We ran B3PW91 on lithium tetraiodogallate (LiGaI4) in No. 82 and found that its calculated largest spacing between adjacent energy levels near the Fermi level is 4.064 eV and its calculated HOMO-LUMO gap is 4.064 eV.
When Zn substituting for Hg (site 1 of 2) in CuHg2BS4 in I-4 (1 in 8) is calculated with DFT-HSE06, the calculated largest spacing between adjacent energy levels near the Fermi level is 1.419 eV and the calculated HOMO-LUMO gap is 1.419 eV.
We ran r²SCAN+rVV10 on a neutral Pb monovacancy (V(Pb)) (site 3 of 6) in Pb6SnSSe6 in No. 8 (simulation box of 42 atoms) and found that its calculated largest spacing between adjacent energy levels near the Fermi level is 0.532 eV and its calculated HOMO-LUMO gap is 0.000 eV.
When ZrBr2I2 in No. 15 is calculated with HSE06+D3(BJ), the calculated largest spacing between adjacent energy levels near the Fermi level is 2.850 eV and the calculated HOMO-LUMO gap is 2.850 eV.
When Ag substituting for Mg in K2MgC2O6 in R-3m (1 in 4) is calculated with r²SCAN+D4 (remark: doubtful: the moment doesn't fit the electron count, so bands are partly filled on this k-mesh), the calculated largest spacing between adjacent energy levels near the Fermi level is 4.671 eV and the calculated HOMO-LUMO gap is 0.000 eV.
When Ga substituting for B in CsB2TaO6 in Pmn21 (25% Ga) is calculated with DFT-HSE06, the calculated largest spacing between adjacent energy levels near the Fermi level is 4.789 eV and the calculated HOMO-LUMO gap is 4.789 eV.
We ran DFT-HSE06 on In-site Ga (Ga(In)) in hexagonal gadolinium indate (1-in-6 replacement) and found that its calculated largest spacing between adjacent energy levels near the Fermi level is 3.547 eV, its calculated HOMO-LUMO gap is 3.547 eV, its net μ_spin per cell is 42 μ_B and its largest atomic spin magnetic moment is 6.939 μ_B.
When O-site S (S(O)) in perovskite barium stannate (dopant: S, 8.33%) is calculated with DFT-HSE06, the calculated largest spacing between adjacent energy levels near the Fermi level is 1.638 eV and the calculated HOMO-LUMO gap is 1.638 eV. In experiments on undoped BaSnO3 (cubic perovskite, Pm-3m), the band gap is 2.95 eV (single crystal, optical transmission).
We ran vdW-DF-cx on Ta substituting for Y in 2H-YCuO2 in P63/mmc (1 in 8) and found that its calculated largest spacing between adjacent energy levels near the Fermi level is 2.029 eV and its calculated HOMO-LUMO gap is 0.000 eV. Measurements on undoped YCuO2 (phase not stated) find an optical gap of 3.5 eV.
We ran DFT-HSE06 on Si-site Ge (Ge(Si)) (site 1 of 5) in ordered Sn0.1Si0.9 in No. 8 (1-in-27 replacement) (remark: doubtful: the k-points may have missed a band edge, or a crossing of bands) and found that its calculated largest spacing between adjacent energy levels near the Fermi level is 0.758 eV and its calculated HOMO-LUMO gap is 0.758 eV.
We ran DFT-PBEsol on a neutral Si vacancy in SnGe3Si2N8 in R-3m (56-atom cell) (remark: doubtful: the moment doesn't fit the electron count, so bands are partly filled on this k-mesh) and found that its calculated largest spacing between adjacent energy levels near the Fermi level is 1.410 eV and its calculated HOMO-LUMO gap is 0.000 eV.
We ran r²SCAN0 on a neutral Se monovacancy (V(Se)) (next to 3 Hg and 1 Zn) in ordered Hg0.5Zn0.5Se in No. 31 (simulation box of 32 atoms) and found that its calculated largest spacing between adjacent energy levels near the Fermi level is 2.410 eV and its calculated HOMO-LUMO gap is 2.410 eV.